## ordered Ta$_{0.5}$Nb$_{0.5}$Zn$_{3}$ in P4/mmm, tetragonal
r2SCAN+rVV10 results
volume per atom: 14.6 Å³/atom

## CsTlTeSe2 in C2/m
GGA-PBEsol results
volume per atom: 34.8 Å³/atom

## ordered Zr$_{1.5}$Ti$_{0.5}$Ni$_{2}$InSb in C2, monoclinic
r²SCAN results
volume per atom: 18.6 Å³/atom

## Mo1 Nb3 W2 in P4/mmm, tetragonal
r²SCAN results
volume per atom: 16.8 Å³/atom

## Ga1 Ge1 Ru6 in P-6m2, hexagonal
DFT-LDA results
volume per atom: 13.3 Å³/atom

## Co1 Ni2 V3 in P4/mmm, tetragonal
r2SCAN+rVV10 results
volume per atom: 11.4 Å³/atom

## Ag1 Au2 in Pnma, orthorhombic
GGA-PBEsol results
volume per atom: 16.9 Å³/atom

## Mg2Ga2Al3 in C2/m
GGA-PBEsol results
volume per atom: 18.2 Å³/atom

## Al6 Cr4 Fe1 in Immm, orthorhombic
GGA-PBEsol results
remark: not the ground state
volume per atom: 13.9 Å³/atom

## Bi1 N1 Y2 in P4/nmm, tetragonal
MACE-MPA-0 (machine-learned potential) results
volume per atom: 23.3 Å³/atom

## Bi2 Cu1 O4 in I4/mmm, tetragonal
SevenNet-0 (machine-learned potential) results
volume per atom: 14.0 Å³/atom
measured: Bi2 Cu1 O4 (P4/ncc): volume 15.03 Å³/atom (290 K, diffraction)

## ordered Pt$_{5}$Se$_{0.5}$S$_{3.5}$ in P1, triclinic
r²SCAN results
volume per atom: 17.1 Å³/atom